{"compound": "(10-10) trigonal CuNiBa6 surface", "space_group": "P-31c", "system": "13.2 Å thick layer", "method": "HSE06", "remark": "doubtful: it includes the strain energy of another functional's geometry", "surface energy [J/m²]": 0.32}
{"compound": "tetragonal Fe5Sb4", "space_group": "I4/m", "method": "PET-OMat-S (machine-learned potential)", "shear modulus (Hill average) [GPa]": 26.78, "Young's modulus (Hill average) [GPa]": 70.92, "elastic constant C11 [GPa]": 96.14, "elastic constant C12 [GPa]": 68.39, "elastic constant C13 [GPa]": 54.53, "elastic constant C33 [GPa]": 72.58}
{"compound": "(0001) rhombohedral Zn4AgAu2 surface", "space_group": "R-3m", "system": "13.8 Å thick layer", "method": "HSE06", "calculated band gap [eV]": 0.00}
{"compound": "Fe2Pd3Ni", "system": "(100) film, about 12 Å thick ({112} on the underlying tetragonal axes)", "method": "BLYP", "work function [eV]": 3.76}
{"compound": "rhombohedral Cd3MgSTe3", "space_group": "R3m", "system": "neutral missing cadmium atom (next to 1 S and 3 Te), 32-atom cell, chemical potentials of the pure elements", "method": "r2SCAN", "formation energy [eV]": 3.13}
{"compound": "monoclinic Fe5MnNi6", "space_group": "Cm", "method": "PBEsol", "formation energy [eV per atom]": 0.02}
{"compound": "YAuAgIn", "space_group": "F-43m", "system": "(110) surface, 4.9 Å film", "method": "TM", "work function [eV]": 3.88}
{"compound": "tetragonal NiFe2Hf3", "space_group": "P4/mmm", "system": "neutral nickel antisite on the iron site, 24-atom cell, chemical potentials of the pure elements", "method": "PBEsol", "formation energy [eV]": -0.13}
{"compound": "MgCd2ZnTe4", "space_group": "Pmm2", "method": "MN15", "calculated widest gap near the Fermi level [eV]": 2.813, "calculated gap between filled and empty levels [eV]": 2.813}
{"compound": "orthorhombic Ta2TiB4", "space_group": "Immm", "system": "niobium dopant on a tantalum site, 1 out of 10", "method": "PBEsol", "substitution energy [eV]": 0.05}
{"compound": "(100) tetragonal TaYO4 surface", "space_group": "I4_1md", "system": "10.4 Å thick layer", "method": "r2SCAN", "mean distance to the nearest neighbour [Å]": 1.961, "distance between the film's outermost nuclei [Å]": 9.710, "shortest distance between two atoms [Å]": 1.801}
{"compound": "tetragonal ordered Hg0.8Zn0.2S", "space_group": "I-4m2", "method": "SevenNet-0+D3(BJ) (machine-learned potential)", "formation energy [eV per atom]": -0.32}
{"compound": "orthorhombic ZnPtSr", "space_group": "Pnma", "system": "gallium dopant on a platinum site, 1 out of 8", "method": "r2SCAN", "density of states within about 0.4 eV of the Fermi level [states/eV per atom]": 0.422}
{"compound": "monoclinic La2S3", "space_group": "C2/m", "method": "PBEsol", "volume [Å³ per atom]": 30.6, "observed": "La2S3 (Pnma): volume 25.78 Å³/atom (diffraction)"}
{"compound": "Zn4AgNi", "system": "slab cut parallel to the (100) plane, film thickness ca. 13 Å, Miller indices {001} in the underlying tetragonal lattice, Li substitution at the outermost Zn positions", "method": "PBEsol", "calculated band gap [eV]": 0.00}
{"compound": "Mn2Ag2AsS6", "space_group": "C2/m", "system": "(110) surface, 10.1 Å film", "method": "HSE06", "remark": "not the ground state", "density of states within about 0.2 eV of the Fermi level [states/eV per atom]": 0.144, "spin polarisation near the Fermi level [%]": 99.99, "largest spin moment on one atom [μB]": 3.862}